Computed values

We ran SevenNet-l3i5 (machine-learned potential) on alpha-cobalt metal (biaxially strained by -1.5% in the (0001) plane) and found that its average volume per atom is 11 Å³ per atom. When unstrained Co (P63/mmc) is measured, the volume is 11.07 Å³/atom (diffraction). We ran GGA-PBEsol on CoNiCu [I4mm] (-1% uniaxial strain along [110]) and found that its average volume per atom is 11 Å³ per atom. We ran SevenNet-l3i5 (machine-learned potential) on Al₂PAs [F4̄3m] and found that its average volume per atom is 22 Å³ per atom. When Li₆GeWS₈ [P4̄2m] is calculated with r²SCAN, the average volume per atom is 27 Å³ per atom. When MoNbS₂Se₂ [P3m1] is calculated with LDA, the average volume per atom is 19 Å³ per atom. When Rh₂₁Pd₆Ni [P4mm] is calculated with GGA-PBE, the average volume per atom is 14 Å³ per atom. We ran AM05 on B2 TiCu (remark: doubtful) and found that its average volume per atom is 14 Å³ per atom. When TiCu (P4/mmm) is measured, the volume is 14.08 Å³/atom (diffraction). We ran rev-vdW-DF2 on GeSn₃O₄ [Cm] (under 2 GPa pressure) and found that its average volume per atom is 16 Å³ per atom. We ran GGA-PBEsol on W₅GeSi₉ [Imm2] (under uniaxial strain of -2.4% in the [010] direction) and found that its average volume per atom is 13 Å³ per atom. When 1T-hafnium(IV) selenide [P3̄m1] (biaxially strained by +0.75% in the (0001) plane) is calculated with r²SCAN+rVV10, the average volume per atom is 25 Å³ per atom. When alpha-elemental iron is calculated with SCAN, the average volume per atom is 11 Å³ per atom. Experiment gives it a volume of 11.70 Å³/atom (8 K, diffraction). We ran LDA on Al₃P₃N₈ [P6̄] (under 15 GPa pressure) and found that its average volume per atom is 10 Å³ per atom. We ran PET-OMAD-S (machine-learned potential) on Cs₂Pb₂Cl₃I₃ [P4̄m2] and found that its average volume per atom is 42 Å³ per atom. When Pb₄SnSe₅ [I4/mmm] is calculated with LDA, the average volume per atom is 27 Å³ per atom. We ran GGA-PBEsol on PbSi₂ [P3m1] and found that its average volume per atom is 26 Å³ per atom. When SrCaHfZrO₆ [F4̄3m] (under 6 GPa pressure) is calculated with r²SCAN, the average volume per atom is 13 Å³ per atom. We ran LDA on Al₂Cu [P3̄m1] and found that its average volume per atom is 14 Å³ per atom. As measured, Al2Cu (I4/mcm) has a volume of 14.96 Å³/atom (diffraction). We ran GGA-PBE on GeSi4C5 [I-4m2] (+0.8% biaxial strain in the (001) plane) and found that its average volume per atom is 11 Å³ per atom. We ran AM05 on copper magnesium tin sulfide [P3̄m1] (under 4 GPa pressure) and found that its average volume per atom is 20 Å³ per atom. When HfSi₂N₄ [Pm] is calculated with GFN1-xTB (tight binding), the average volume per atom is 13 Å³ per atom. When Pb₄SSe₃ [P4/mmm] (under uniaxial strain of -4.5% in the [001] direction) is calculated with r²SCAN, the average volume per atom is 28 Å³ per atom. When manganese thiophosphate [C2/m] (biaxially strained by -1% in the (001) plane) is calculated with rev-vdW-DF2, the average volume per atom is 20 Å³ per atom. We ran GFN1-xTB (tight binding) on AlGaP₂ [P4̄m2] (biaxially strained by -2% in the (001) plane) and found that its average volume per atom is 21 Å³ per atom. We ran GGA-PBEsol on Te₂Se₇ [P1] (under 1 GPa pressure) and found that its average volume per atom is 25 Å³ per atom.